With HSE06@PBE, we obtain for CdZrTa2O8 [Cm] a calculated minimum direct band gap of 5.031 eV. Calculations on SnTiPb2O6 [#25] with TPSS yield a calculated minimum direct band gap of 2.541 eV. With rev-vdW-DF2, we obtain for zinc-blende InP [F-43m] (-1% biaxial strain in the (001) plane) a calculated minimum direct band gap of 0.418 eV. Measurements on unstrained InP (zincblende, F-43m) find a band gap of 1.34 eV (300 K, direct). With PBE, we obtain for Bi3SbPO4Cl [#8] ((001) in-plane biaxial strain of -1.2%) a calculated minimum direct band gap of 0.987 eV. Calculations on a sheet of gallium selenide (GaSe) (isotropic in-plane strain of +1.6%) with HSE06@PBE yield a calculated minimum direct band gap of 2.651 eV. With HSE06@PBE, we obtain for HfAl2CdO6 [#164] ((0001) in-plane biaxial strain of +1.5%) a calculated minimum direct band gap of 3.404 eV. With PBE0, we obtain for 2H-chromium diselenide ((0001) in-plane biaxial strain of +1%) a calculated minimum direct band gap of 1.834 eV. Experimentally, CrSe2 (1H (trigonal prismatic) monolayer, P63/mmc) has a band gap of 0.75 eV (monolayer, film, nanostructure, scanning tunneling spectroscopy). With GW (G₀W₀@PBE), we obtain for aluminum nitride (AlN) (+1% uniaxial deformation along [1-100], cell otherwise fixed) a calculated minimum direct band gap of 5.521 eV. Experiment gives unstrained AlN (2H, P63mc) a band gap of 6.2 eV (direct). Calculations on KCaZrNbO6 [F-43m] with PBE0@PBE yield a calculated minimum direct band gap of 5.007 eV. Calculations on a sheet of Bi2Sb2SeTe5 (uniaxially strained by +0.75% along a shortest lattice vector) with HSE06+D3(BJ) yield a calculated minimum direct band gap of 1.308 eV. With HSE03, we obtain for AlGa2ScN4 [#111] a calculated minimum direct band gap of 3.740 eV. With r2SCAN, we obtain for ilmenite-type manganese metagermanate [#148] a calculated minimum direct band gap of 1.960 eV. Calculations on Ru2GeSi [#4] ((001) in-plane biaxial strain of -1%) with PBE (remark: doubtful: the gap is so narrow that the bands may be crossed or inverted) yield a calculated minimum direct band gap of 0.266 eV. In the lab, unstrained RuSi0.5Ge0.5 (alloy, P213) shows a band gap of 0.2 eV (electrical transport). Calculations on TaNbSe5 [Cm] (-1.5% uniaxial strain along [001]) with HSE06@PBE yield a calculated minimum direct band gap of 1.301 eV. Calculations on Ga3PAsSb [#44] with GW (G₀W₀@PBEsol) yield a calculated minimum direct band gap of 1.131 eV. Calculations on pyrite-type magnesium ditelluride with PBE yield a calculated minimum direct band gap of 1.132 eV. With HSE06@PBE, we obtain for HgTe [P3221] (+1% biaxial strain in the (0001) plane) a calculated minimum direct band gap of 1.324 eV. When unstrained HgTe (F-43m) is measured, the band gap is 0 eV (a semimetal, at an unstated temperature). Calculations on a sheet of Sc2SnSe4 with HSE06 yield a calculated minimum direct band gap of 1.286 eV. Calculations on CdZnTiSe4 [I-4] (-3% biaxial strain in the (001) plane) with PBEsol yield a calculated minimum direct band gap of 1.057 eV. Calculations on Ga2TeSe [#156] with GW (G₀W₀@PBE) yield a calculated minimum direct band gap of 1.212 eV. As measured, GaTe0.5Se0.5 (alloy, monoclinic, C2/m) has a band gap of 1.8 eV (nanostructure, photoluminescence). With HSE06@PBE, we obtain for a sheet of ZrSSe (isotropic in-plane strain of +0.8%) a calculated minimum direct band gap of 2.343 eV. With HSE06@PBE, we obtain for NaCdHBr2 [Pmmm] (on the lattice of NaZnHBr2) a calculated minimum direct band gap of 3.581 eV. Calculations on tetragonal zirconia ((110) in-plane biaxial strain of +1%) with HSE06@PBE yield a calculated minimum direct band gap of 6.129 eV. When ZrO2 (tetragonal, P42/nmc) is measured, the smallest direct gap is 5.87 eV (film, nanostructure, 5 nm layers in Al2O3 nanolaminate, Al2O3 absorption subtracted, optical transmission and reflection). Calculations on ZnBeSeTe [#160] with PBE yield a calculated minimum direct band gap of 1.394 eV. With HSE06@PBE, we obtain for GaInSSe [#187] ((0001) in-plane biaxial strain of -1.5%) a calculated minimum direct band gap of 1.635 eV. With WC, we obtain for a sheet of In6TeS2Se3 a calculated minimum direct band gap of 1.847 eV. With LDA, we obtain for MgSnSi2O7 [C2] a calculated minimum direct band gap of 3.090 eV. With PBE0@PBE, we obtain for CsO3Cl [#160] ((11-20) in-plane biaxial strain of +0.75%) a calculated minimum direct band gap of 7.857 eV. With PBEsol, we obtain for Y2Cs2S3O [#6] a calculated minimum direct band gap of 1.871 eV. Calculations on AlGa3O6 [#8] ((001)-plane biaxial strain: -1.5%, cell clamped out of plane) with HSE06@PBE yield a calculated minimum direct band gap of 4.777 eV. Measurements on Al0.5Ga1.5O3 (alloy, monoclinic beta, C2/m) find a band gap of 5.15 eV (film, XPS energy loss onset). With PBE, we obtain for a sheet of WMoO6 a calculated minimum direct band gap of 2.253 eV. Calculations on indium monotelluride (InTe) [#160] with HSE06@PBE yield a calculated minimum direct band gap of 0.665 eV. As measured, InTe (tetragonal TlSe-type, I4/mcm) has a band gap of 0.4 eV (77 K, scanning tunnelling spectroscopy).